rhombohedral calcium iodide (R3̄m, #166)
functional: r2SCAN+D3(BJ)
lattice parameter a: 4.477 angstrom
length of lattice vector c: 42.10 angstrom
mass density: 4.006 g/cm³
⟨d_NN⟩: 3.131 angstrom
mean I–neighbor distance (3 nearest neighbors): 3.131 angstrom
observed: CaI2 (P-3m1): density = 3.96 g/cm³ (288 to 298 K)

K2Li4BiSb (Pmm2)
functional: hybrid DFT (HSE06)
lattice parameter a: 4.803 angstrom
b-axis lattice constant: 7.137 angstrom
length of lattice vector c: 6.600 angstrom
mass density: 3.205 g/cm³
⟨d_NN⟩: 2.976 angstrom
minimum first-shell distance around K: 3.513 angstrom

FeCuC5N6O (I4mm), -2.4% biaxial strain in the (001) plane
functional: hybrid DFT (HSE06)
lattice parameter a: 6.933 angstrom
length of lattice vector c: 11.11 angstrom
mass density: 1.738 g/cm³
⟨d_NN⟩: 1.231 angstrom
maximum distance from N to its first-shell neighbors: 1.152 angstrom
out-of-plane strain ε_⊥ for the (001) orientation: 0.749 %

tetragonal SiGe₉ (I4̄m2, #119), +1.6% uniaxial strain parallel to [110]
functional: hybrid DFT (HSE06)
lattice parameter a: 4.025 angstrom
length of lattice vector c: 28.17 angstrom
mass density: 4.961 g/cm³
⟨d_NN⟩: 2.453 angstrom
minimum first-shell distance around Ge: 2.429 angstrom
maximum distance from Ge to its first-shell neighbors: 2.466 angstrom

AgNiO2 (C2/m)
functional: DFT (PBEsol)
lattice parameter a: 4.982 angstrom
b-axis lattice constant: 2.836 angstrom
mass density: 7.786 g/cm³
⟨d_NN⟩: 2.047 angstrom

trigonal MgCd₅S₂Te₄ (P3m1, #156)
functional: DFT (r2SCAN)
lattice parameter a: 4.469 angstrom
length of lattice vector c: 21.83 angstrom
mass density: 5.105 g/cm³
⟨d_NN⟩: 2.668 angstrom

Li6NCl3 (P-3m1)
functional: hybrid DFT (HSE06)
lattice parameter a: 3.615 angstrom
length of lattice vector c: 12.46 angstrom
mass density: 1.907 g/cm³
⟨d_NN⟩: 2.257 angstrom

Sr2GeO4 (P21/m)
functional: DFT (r2SCAN)
lattice parameter a: 5.731 angstrom
b-axis lattice constant: 5.858 angstrom
length of lattice vector c: 6.950 angstrom
mass density: 4.703 g/cm³
⟨d_NN⟩: 1.964 angstrom
conventional-cell β: 109.3 °

CeCuGe (P63/mmc), -1.6% biaxial strain in the (0001) plane
functional: DFT (PBEsol)
lattice parameter a: 4.133 angstrom
length of lattice vector c: 7.911 angstrom
mass density: 7.842 g/cm³
⟨d_NN⟩: 2.624 angstrom
minimum first-shell distance around Ce: 3.099 angstrom
maximum distance from Ce to its first-shell neighbors: 3.099 angstrom
observed: unstrained CeCuGe (P63/mmc): a = 4.311, c = 7.933 Å (diffraction)

In3Ga3SSe5 (Cm), +1% biaxial strain in the (001) plane
functional: r2SCAN+D3(BJ)
lattice parameter a: 16.95 angstrom
b-axis lattice constant: 3.885 angstrom
length of lattice vector c: 12.05 angstrom
mass density: 5.007 g/cm³
⟨d_NN⟩: 2.491 angstrom
minimum first-shell distance around S: 2.358 angstrom

monoclinic SrSn₂Sb₂ (C2/m, #12)
functional: DFT (r2SCAN)
lattice parameter a: 7.778 angstrom
b-axis lattice constant: 4.509 angstrom
length of lattice vector c: 9.702 angstrom
mass density: 5.755 g/cm³
⟨d_NN⟩: 3.049 angstrom
mean Sb–neighbor distance (6 nearest neighbors): 3.168 angstrom

monoclinic LuAlSi₂O₇ (C2, #5)
functional: DFT (r2SCAN)
lattice parameter a: 6.453 angstrom
b-axis lattice constant: 8.199 angstrom
length of lattice vector c: 4.559 angstrom
mass density: 5.187 g/cm³
⟨d_NN⟩: 1.694 angstrom
conventional-cell β: 100.7 °

tetragonal HfZrC₂ (P4/mmm, #123)
functional: DFT (PBEsol)
lattice parameter a: 3.280 angstrom
length of lattice vector c: 4.637 angstrom
mass density: 9.777 g/cm³
⟨d_NN⟩: 2.319 angstrom

rhombohedral WMoO₆ (R3m, #160), at 4 gigapascals
functional: hybrid DFT (HSE06)
lattice parameter a: 5.340 angstrom
length of lattice vector c: 13.22 angstrom
mass density: 5.734 g/cm³
⟨d_NN⟩: 1.756 angstrom
minimum first-shell distance around W: 1.763 angstrom
maximum distance from W to its first-shell neighbors: 1.763 angstrom

BaP3 (C2/m), +3% biaxial strain in the (100) plane
functional: DFT (r2SCAN)
lattice parameter a: 11.52 angstrom
b-axis lattice constant: 7.925 angstrom
length of lattice vector c: 4.921 angstrom
mass density: 3.702 g/cm³
⟨d_NN⟩: 2.465 angstrom
minimum first-shell distance around P: 2.191 angstrom

MgHfIr2 (Fm-3m)
functional: DFT (PBEsol)
lattice parameter a: 6.321 angstrom
mass density: 15.44 g/cm³
⟨d_NN⟩: 2.737 angstrom